orthorhombic BaSi2 (Pnma)
functional: GGA-PBEsol
calculated direct band gap: 0.732 eV
measured: BaSi2 (Pnma): smallest direct gap 1.39 eV (film, 500 nm, 295 K, direct absorption edge from photocurrent spectrum)